formula	symmetry	case	functional	volume [Å^3/atom]	measured
Al	Fm-3m	-	r2SCAN	16	volume 16.60 Å³/atom (diffraction)
TiNbMoRu	F-43m	-	SevenNet-0 (machine-learned potential)	16	-
trigonal Mg3Sb2	-	at 2 GPa	PBE+D4	25	Mg3Sb2 (P-3m1) at ambient pressure: volume 26.18 Å³/atom (diffraction)
silver subfluoride (Ag2F)	-	-1% uniaxial strain along [1-100]	RPBE	17	unstrained Ag2F (P-3m1): volume 14.56 Å³/atom (diffraction)